Na2MnSnS4 (space group I-4) by PET-OMat-S+D3(BJ) (machine-learned potential) (remark: doubtful: it relaxed to a cell whose proportions differ from the given one's by over 8%) → atomic volume 23.8 A^3/atom
In3GaSe3S (space group Cm), +2% biaxial strain in the (100) plane, other dimensions held by rev-vdW-DF2 → strain energy 5.768 meV per atom, mean in-plane stress (negative in compression) 1.648 GPa
Rb2MgCdF6 (space group Fm-3m) by WC (remark: doubtful) → directional harmonic mean hole mass ⟨1/mh*⟩⁻¹ 2.631 m_0
Nb4Ge4BiSb3 (space group I4mm) by r2SCAN → mass density 8.812 g/cm³, mean nearest-neighbour distance 2.765 Å, a-axis lattice constant 5.304 Å, unit-cell parameter c 16.56 Å, mean distance d_avg of the 8 nearest atoms from the Ge site 2.701 Å
Ta5VCr2 (space group I4/mmm), +1.5% biaxial strain in the (110) plane by PBEsol → atomic volume 15.7 A^3/atom
Cs2CaZn2S4 (space group C2/m), +1% uniaxial strain along [010] by r2SCAN → calculated lowest direct bandgap 3.096 eV
Al4NAs3 (space group Amm2) by GFN1-xTB (tight binding) (remark: doubtful: it relaxed to a cell whose proportions differ from the given one's by over 8%) → atomic volume 18.3 A^3/atom
scheelite-type yttrium orthovanadate, at 1.5 GPa by PBEsol → atomic volume 11.5 A^3/atom [observed: YVO4 (I41/amd) at ambient pressure: volume 13.28 Å³/atom (diffraction)]